Calculated properties

DFT (PBEsol) gives Al2CaHfO6 (space group Imm2, No. 44) a mean atomic volume of 9.9 A^3/atom.
PBE+D3(BJ) gives iridium disulfide (space group Pnma, No. 62) a compression modulus of 139 GPa.
r2SCAN meta-GGA gives Ge3Si2Sn (space group I-4m2, No. 119) a direction-averaged hole mass m_h (harmonic mean) of 0.107 mₑ.
r2SCAN meta-GGA gives BaHfO6SrTi (space group P4/nmm, No. 129) a G_VRH of 113.1 GPa, a polycrystalline Young's modulus (Hill) of 279.4 GPa, an elastic stiffness c11 of 322.9 GPa, an elastic stiffness c12 of 110.4 GPa and an elastic stiffness c13 of 93.38 GPa.
HSE06@PBE predicts that Na2TaNbO6 (space group R3) (+2% biaxial strain in the (0001) plane) has a computed band gap of 4.35 eV.
MACE-MPA-0 (machine-learned potential) predicts that a 2D sheet of ordered TiSe0.25S1.75 (ε = +1.5% along the shortest lattice translation, zero transverse strain) has an energy difference ΔE with respect to the unstrained lattice of 2.008 meV atom⁻¹ and a 2D uniaxial stress σ (positive in tension) of 1.234 N/m.
In experiments on Cu2Th (P6/mmm), the volume is 19.29 Å³/atom (diffraction). PET-OMat-S (machine-learned potential) gives Cu2Th (space group P6/mmm, No. 191) a mean atomic volume of 19.4 A^3/atom.
HSE06@PBE predicts that a 2D sheet of antimony telluride (-1% in-plane biaxial strain) has a computed band gap of 1.03 eV.